Computed values

Compound	Space group	Functional	Remark	Cell volume per atom [Å3/atom]	observed
WB4	#71	MACE-MPA-0 (machine-learned potential)	-	8.6	WB4 (P63/mmc): volume = 7.42 Å³/atom (diffraction)
In3As2Sb	#36	DFT-PBEsol	-	30.2	-
SnCs2Cl6	#164	hybrid DFT (HSE06)	-	33.4	SnCs2Cl6 (Fm-3m): volume = 30.77 Å³/atom (diffraction)
Co2B	#139	HISS	doubtful	11.1	Co2B (I4/mcm): volume = 8.85 Å³/atom (diffraction)